cubic zinc sulfide, biaxially strained by +2.4% in the (001) plane
functional: PBEsol
atomic volume: 19.6 Å³/atom
experimental value: unstrained ZnS (F-43m): volume = 19.78 Å³/atom (diffraction)